First-principles data

DFT (r2SCAN) gives trigonal C6 Si3 Ti2 W1 (space group P3m1) a volume of 12 Å³ per atom.

DFT (r2SCAN) gives cubic As1 Cu3 S4 (space group P$\bar{4}$3m) a volume of 18 Å³ per atom. Experiment gives As1 Cu3 S4 (Pmn21) a volume of 18.46 Å³/atom (diffraction).

hybrid DFT (HSE06) gives Hf3Ga3Al2 (space group Pmmm) a volume of 18 Å³ per atom.

MACE-MPA-0 (machine-learned potential) predicts that orthorhombic Al1 Mo1 Nb2 (space group Immm) has a volume of 17 Å³ per atom.

PET-OMat-S (machine-learned potential) predicts that monoclinic Se3 Ta2 (space group P2$_1$/m) (-1.5% biaxial strain in the (001) plane) has a volume of 20 Å³ per atom.

PET-OMat-S (machine-learned potential) gives orthorhombic Ag3 Cu1 Li1 Zn4 (space group Imm2) (+0.5% biaxial strain in the (010) plane) a volume of 15 Å³ per atom.

DFT (r2SCAN) gives rhombohedral As1 Li3 S3 Te1 (space group R3m) a volume of 29 Å³ per atom.

HISS gives Na2UO3 (space group C2/m) a volume of 14 Å³ per atom.

rVV10 gives C16H8F6O6S2 (space group P-1) (at 6 GPa) (remark: doubtful: the cell isn't fully relaxed) a volume of 9 Å³ per atom. As measured, C16H8F6O6S2 (P-1) at ambient pressure has a volume of 11.34 Å³/atom (100 K, diffraction).

DFT-PBEsol gives NbW4CrN6 (space group P-6m2) (no spin) a volume of 10 Å³ per atom.

PET-MAD-S 1.6 (machine-learned potential) gives monoclinic Cd1 Pb1 Se4 Sn2 (space group P2/m) a volume of 27 Å³ per atom.

DFT (r2SCAN) gives tetragonal Mo5 Nb1 Ta2 (space group I4/mmm) a volume of 16 Å³ per atom.